First-principles data

Crystal & Symmetry & System & Theory & Remark & Result & measured \\
\hline
RuCoNiSi6 & P3m1 & +1.5% biaxial strain in the (0001) plane & r2SCAN+rVV10 & - & density of states N(E) averaged over approximately E$_F$ ± 0.2 eV 0.298 states/eV per atom & - \\
LiLaI$_4$ & Pmc2$_1$, no. 26 & - & PET-MAD-S 1.6 (machine-learned potential) & - & lowest optical-branch frequency at the BZ center (negative for an imaginary mode) 24.72 cm^-1 & - \\
ZnSnO3 & R3m & - & PET-MAD-S 1.6+D3(BJ) (machine-learned potential) & without LO-TO splitting & highest Γ-point phonon frequency 600 cm^-1 & - \\
InAl$_2$P$_3$ & P3m1, no. 156 & - & WC & - & conduction-band effective mass 0.34 m_e & - \\
PdIr & R-3m, no. 166 & (0001)-plane biaxial strain: +2.4% & revPBE & - & Fermi velocity averaged over the Fermi surface 4.102 10⁵ m/s & - \\
GeP & - & isolated sheet, -1% in-plane biaxial strain & PET-OMAD-S (machine-learned potential) & - & energy difference ΔE with respect to the unstrained lattice 1.811 meV atom⁻¹; mean in-plane 2D stress (positive = tensile) -0.940 N/m & - \\
Mn$_3$Ir$_5$C$_2$ & Amm2, no. 38 & - & DFT (PBE) & - & largest local spin magnetic moment μ$_{spin}$ 4.020 μ_B & - \\
BaHgTe$_2$ & R-3m, no. 166 & - & GW (G0W0 from PBEsol) & - & computed band gap E$_g$ 0.67 eV & - \\
ZnSnO$_2$ & P4mm, no. 99 & keeping the CdSnO$_2$ lattice & r2SCAN+rVV10 & - & conduction-band effective mass 0.34 m_e & - \\
BaPbZr2O6 & Pmm2 & +4.5% shear strain between [001] and [100] & DFT (PBE) & doubtful & direction-averaged hole mass m$_h$ (harmonic mean) 1.694 m_e & - \\
MoPtSe$_4$ & P-6m2, no. 187 & - & rVV10 & without LO-TO splitting & highest Γ-point phonon frequency 309 cm^-1 & - \\
HgZnTe$_2$ & R3m, no. 160 & - & RPBE & - & computed band gap E$_g$ 0.15 eV & - \\
tetragonal WO$_3$ & P4/ncc, no. 130 & - & DFT (PBE) & - & volume 14.2 Å^3/atom & volume = 13.74 Å³/atom (diffraction) \\
Ge3Si2C & Imm2 & - & GFN1-xTB (tight binding) & - & volume 19.1 Å^3/atom & - \\
Mo$_4$SSe$_6$Te & Pm, no. 6 & - & DFT-LDA & - & direction-averaged hole mass m$_h$ (harmonic mean) 1.080 m_e & - \\
Th2Zn17-type Nd$_2$Fe$_{15}$Si$_2$ & - & - & DFT (PBE) & 4f levels left out & computed band gap on the k-point mesh, which may exceed the true gap (0 if below 0.1 eV) 0.00 eV & - \\
AlGaN2 & R-3m & - & PET-OMat-S (machine-learned potential) & - & volume 9.1 Å^3/atom & - \\
In2Ge2O7 & Fd-3m & at 3 GPa & DFT (PBEsol) & - & computed min. direct gap 1.505 eV & In2Ge2O7 (C2/m) at ambient pressure: band gap = 4.43 eV \\
WRuIrCo & Pmmm, no. 47 & - & DFT-LDA & - & volume 12.9 Å^3/atom & - \\
Sn$_3$Ge$_3$N$_8$ & R3, no. 146 & - & PET-OMat-S+D3(BJ) (machine-learned potential) & - & bulk modulus B 120 GPa & - \\
ScIn$_2$AlO$_6$ & R3, no. 146 & uniaxially strained by +1% along [0001] & DFT (PBE) & doubtful & direction-averaged hole mass m$_h$ (harmonic mean) 2.251 m_e & - \\
RuNiCu & I4mm, no. 107 & - & DFT (PBE) & - & lattice parameter a 2.588 Å; c lattice constant 11.06 Å; crystallographic density D$_x$ 10.01 g/cm3; average nearest-neighbor distance 2.547 Å; d$_{min}$(Cu–first shell) 2.566 Å; distance from Cu to its farthest first-shell neighbor 2.692 Å & - \\
ZrGeO$_4$ & Cmmm, no. 65 & - & HSE06@PBE & - & computed min. direct gap 3.067 eV & - \\
CsAg$_3$O$_2$ & P-3m1, no. 164 & - & DFT (PBE) & - & volume 27.7 Å^3/atom & - \\